Calculated properties

Compound & Space group & Case & Method & Remark & Result & observed \\
\hline
tetragonal Ti3Se(100) slab & I-4 & 10.1 Å thin film & PBEsol+DMFT & - & largest lasting moment of a d shell in the paramagnet 0.527 μB; largest instantaneous moment of a d shell 1.763 μB; mass enhancement of the quasiparticles 1.302 & - \\
rhombohedral NaBa3SbO6 & R-3c & neutral Na vacancy, cell size N_atoms = 44 & AM05 & - & net spin moment of the cell 0.940 μB; largest spin moment on one atom 0.061 μB & - \\
monoclinic Cs3KAu2P2 & Pm & neutral P vacancy (site 1 of 2), cell size N_atoms = 32 & GGA-PBEsol & doubtful & net spin moment of the cell 0.250 μB; largest spin moment on one atom 0.011 μB & - \\
tetragonal MgIn8(001) slab & I4/mmm & 7.3 Å thin film & WC & - & calculated band gap 0.00 eV & - \\
ZnMnSiO5 & P-1 & Re substituting for Mn (site 1 of 2), 1 in 4 & HISS & not the ground state & calculated gap between filled and empty levels 1.597 eV; net spin moment of the cell 12 μB; largest spin moment on one atom 3.482 μB & - \\
W2PtAl3 & R-3m & - & MACE-MPA-0 (machine-learned potential) & - & bulk modulus 275 GPa & - \\
monoclinic Ta4HfB6 & P2/m & - & OFR2 & - & density of states within about 0.4 eV of the Fermi level 0.182 states/eV per atom & - \\
orthorhombic SrAgCuGe2 & F222 & - & GGA-PBEsol & - & lattice constant a 6.095 Å; lattice constant b 6.124 Å; lattice constant c 10.43 Å; density 6.897 g/cm³; mean distance to the nearest neighbour 2.681 Å; mean distance from Sr to its 16 nearest neighbours 3.344 Å & - \\
monoclinic V10Mn(001) slab & C2/m & 14.6 Å thin film & MACE-MPA-0 (machine-learned potential) & - & surface energy 2.91 J/m2 & - \\
tetragonal Sc4AuGa3 & P4/mmm & Pt incorporated on the Au sublattice, 1 out of 4 & r2SCAN meta-GGA & - & lattice constant a 3.365 Å; lattice constant c 13.26 Å; mean distance from the doped site to its 8 nearest neighbours 2.864 Å; change in volume per atom -0.606 % & - \\
PuGe3 & Pm-3m & (111) surface, 7.2 Å film & GGA-PBEsol & not the ground state & surface energy 1.05 J/m2 & - \\
tetragonal Pt8Sb & I4/mmm & neutral Pt vacancy (next to 10 Pt and 2 Sb), 27-atom simulation cell, Sb-rich chemical potentials & MS1 & doubtful: it includes the strain energy of another functional's geometry & defect formation energy 0.25 eV & - \\
BaMnP2Se8 & P-3 & (10-10) surface, 10.5 Å film & r2SCAN meta-GGA & - & surface energy 0.12 J/m2 & - \\
HfZrCN & I-4m2 & - & GGA-PBEsol & - & energy of formation -1.49 eV/atom & - \\
KBiS2 & P-3m1 & (10-10) surface, 14.0 Å film & sX-LDA & - & calculated band gap 1.86 eV & KBiS2 (R-3m): optical gap = 1.55 eV (at room temperature, by diffuse reflectance, on a powder) \\
monoclinic NbVCu4 & C2/m & - & r2SCAN meta-GGA & - & volume 12.9 Å³/atom & - \\
tetragonal Ti2FePt(110) slab & P4/mmm & 4.0 Å thin film & r2SCAN meta-GGA & - & density of states within about 0.2 eV of the Fermi level 0.780 states/eV per atom & - \\
MgIn4Ga4 & I4/mmm & (001) surface, 9.4 Å film & DFT-LDA & doubtful & density of states within about 0.2 eV of the Fermi level 0.364 states/eV per atom & - \\
CsCl-type VRu & - & Fe incorporated on the vanadium sublattice, 1 out of 16 & PET-OMat-S (machine-learned potential) & - & substitution energy 0.16 eV & - \\
YPd9In2 & P4/mmm & neutral N interstitial, 24-atom cell & HSE06 hybrid DFT & - & density of states within about 0.4 eV of the Fermi level 0.259 states/eV per atom & - \\
monoclinic Pb2HfTiO6 & Cm & neutral Pb vacancy (site 1 of 2), cell size N_atoms = 30 & r2SCAN meta-GGA & - & mean outward shift of the defect site's first shell of neighbours 0.291 Å; largest shift of a host atom 0.370 Å & - \\
orthorhombic Zr2PtSi2 & Immm & - & r2SCAN meta-GGA & - & lattice constant a 3.797 Å; lattice constant b 5.390 Å; lattice constant c 8.268 Å; density 8.512 g/cm³; mean distance to the nearest neighbour 2.551 Å; shortest distance between two atoms 2.360 Å & - \\
La2Ni4P3 & I-4m2 & neutral La vacancy, 36-atom cell & r2SCAN meta-GGA & - & density of states within about 0.4 eV of the Fermi level 0.518 states/eV per atom & - \\
rhombohedral CaLaAsSe & R3m & neutral Se vacancy, cell size N_atoms = 28 & GGA-PBEsol & doubtful: the moment doesn't fit the electron count, so bands are partly filled on this k-mesh & net spin moment of the cell 1.327 μB; largest spin moment on one atom 0.045 μB & - \\